First-principles data

formula & space group & functional & result & lab value \\
\hline
chalcopyrite silver gallium sulfide & - & DFT (r2SCAN) & density 4.66 g/cm³; energy above competing phases -80 meV/atom & density = 4.72 g/cm³ (chalcopyrite, X-ray) \\
bismuth oxyfluoride (BiOF) & Pnma & r2SCAN+rVV10 & volume 14.2 Å³/atom & BiOF (P4/nmm): volume = 14.66 Å³/atom (diffraction) \\
MnCa2O3 & Pmmn & r2SCAN+U & density 3.96 g/cm³; energy above competing phases 18 meV/atom & - \\
ZnPtMn & P6_3/mmc & DFT (r2SCAN) & formation energy -0.53 eV/atom & - \\